First-principles data

compound, space group, case, measured, functional, remark, result
ordered Zr0.5Ti0.5As, R3m, "point defect As_Zr (q = 0), 28-atom supercell, referenced to the pure elements", -, HSE06, doubtful: it includes the strain energy of another functional's geometry, E_f 3.44 eV
ordered Ga0.875Al0.125P0.5As0.5, R3m, "point defect V_As (q = 0) (site 1 of 4), 48 atoms/cell", -, SCAN+rVV10, "doubtful: the moment doesn't fit the electron count, so bands are partly filled on this k-mesh", cell spin magnetic moment 0.878 μ_B; largest local spin magnetic moment μ_spin 0.112 μ_B
Zr2MoB6, P6/mmm, "(10-10) facet, slab thickness = 4.6 Å", -, SG4, -, electron work function 4.04 eV
LiFeAl2O6, C2/m, "(010) facet, slab thickness = 16.8 Å", -, r2SCAN, not the ground state, largest local spin magnetic moment μ_spin 2.561 μ_B
NpCo2, Fd-3m, "point defect La_Np, 25% La-doped", -, rev-vdW-DF2, "doubtful: the run may have ended in a false, metastable or unconverged electronic or spin state", density of electronic states g(E) within roughly 0.4 eV on either side of the Fermi level 2.101 states/eV per atom; degree of spin polarisation around EF 1.58 %; cell spin magnetic moment 1.655 μ_B; largest local spin magnetic moment μ_spin 2.046 μ_B
Ni2AgCu5, Pmm2, "(110) facet, slab thickness = 10.4 Å", -, r2SCAN, -, surface formation energy 1.53 J m-2
AgSbS2, Pnma, "(100) surface, 6.2 Å film", -, PBEsol, -, E_vac − E_VBM 5.48 eV
MgYRh, Pnma, "Zn substituting for Mg, 1 in 8", -, HSE06, -, ΔE_sub -0.21 eV
stannite Cu2HgGeS4, I-42m, "Re substituting for Ge, 1 in 4", "undoped Cu2HgGeS4 (high-temperature orthorhombic, Pmn21): band gap 1.6 eV", PBE0, -, theoretical largest gap near EF 1.060 eV; theoretical gap between the highest occupied and lowest unoccupied levels 1.060 eV; cell spin magnetic moment 1 μ_B; largest local spin magnetic moment μ_spin 0.551 μ_B
In6N3PAs2, P3m1, "Zn substituting for In (site 1 of 6), 1 in 18", -, PET-OMat-S (machine-learned potential), -, ΔE_sub -0.06 eV
ordered Ta0.75Nb0.25P, Imm2, -, -, HSE06, -, density of electronic states g(E) within roughly 0.4 eV on either side of the Fermi level 0.131 states/eV per atom
CdGeTeO6, P312, "(11-20) facet, slab thickness = 5.1 Å", -, HISS, -, E_vac − E_VBM 9.48 eV
CuNiAl12, R-3, -, -, EAM (force field), -, K0 91 GPa
Ti3WIr2, -, "(110) film, about 9 Å thick ({110} on the underlying cubic axes), with Ni for the outermost Ir", -, HSE03, -, electron work function 4.35 eV
Cd3Hg2S2Te3, R3m, "(11-20) surface, 8.8 Å film", -, r2SCAN, -, E_vac − E_VBM 5.56 eV
TiMnPtAl, F-43m, "(110) surface, 4.2 Å film", -, PBEsol+SOC, doubtful: it includes the strain energy of another functional's geometry, surface formation energy 2.18 J m-2
VRu3Si2, P4/mmm, "(110) facet, slab thickness = 4.1 Å", -, PBEsol, -, electron work function 4.93 eV
Pd2Cu3, C2/m, "neutral O interstitial, 30-atom cell, Cu-rich", -, SevenNet-l3i5 (machine-learned potential), -, E_f -0.31 eV
SrCaNI, R-3m, "(11-20) facet, slab thickness = 9.6 Å", -, PET-OMat-S+D3(BJ) (machine-learned potential), -, surface formation energy 0.74 J m-2
Ti4SiBi2, I4/mcm, -, -, PBEsol, -, ΔEf -0.53 eV per atom
HfTi4NbN6, Pm, "point defect Sn_Ti (site 4 of 4), 1 in every 8 substituted", -, OFR2, doubtful: it includes the strain energy of another functional's geometry, ΔE_sub 6.63 eV
Cu2SiSeTe2, Cmc21, -, -, r2SCAN, -, onset energy of strong light absorption (abs. coeff. 10/μm) 1.162 eV; optical reflectance for 589 nm light 36.34 %; n(589 nm) 3.595; extinction coefficient k at 589 nm 1.214; n(193 nm) 2.072; extinction coefficient k at 193 nm 2.073
Pt3Ag2, I4/mmm, "(110) facet, slab thickness = 7.8 Å", -, HSE06, -, theoretical energy band gap 0.00 eV
RuGa2Al6, P31m, "point defect Ga_Al (q = 0) (13-fold site), 27-atom supercell, referenced to the pure elements", -, PBEsol, -, E_f 0.08 eV
CuO, P42/mmc, under +1.5% of biaxial strain in the (001) plane, -, WC, -, density of electronic states g(E) within roughly 0.4 eV on either side of the Fermi level 0.549 states/eV per atom
Cs2KIrF6, Fm-3m, "(110) facet, slab thickness = 6.4 Å", -, HSE06, -, average nearest-neighbor distance 2.242 Å; separation of the film's two opposite outermost atomic planes 5.402 Å; shortest interatomic distance 1.984 Å
A15 Nb3Al, Pm-3n, "point defect Bi_Nb, 1 in every 24 substituted", -, HSE06, -, ΔE_sub -0.02 eV
ordered Mg1.5Cd0.5SnO4, C2/m, -, -, GW (G₀W₀@r²SCAN), -, theoretical largest gap near EF 3.412 eV; theoretical gap between the highest occupied and lowest unoccupied levels 3.412 eV
β-MoNi4, -, "(101) facet, slab thickness = 8.9 Å", -, r²SCAN+SOC, -, density of electronic states g(E) within roughly 0.2 eV on either side of the Fermi level 0.994 states/eV per atom
MgNi2In4, R-3m, -, -, PBEsol, -, "C33 102.0 GPa; C44 30.82 GPa; Poisson's ratio (Voigt–Reuss–Hill average) 0.314; polycrystalline longitudinal sound velocity 3.898 km s⁻¹; speed of sound (shear waves, polycrystal) 2.031 km s⁻¹; θD from the mean sound velocity 247.9 K"
MgIn2GeO6, R3, -, -, HSE06, -, theoretical largest gap near EF 3.760 eV; theoretical gap between the highest occupied and lowest unoccupied levels 3.760 eV
GaAl2N3, C2/m, -, "GaAl2N3 (alloy, P63mc): band gap 4.87 eV (film, optical transmittance and reflectance)", HSE06, -, theoretical Eg^dir 4.953 eV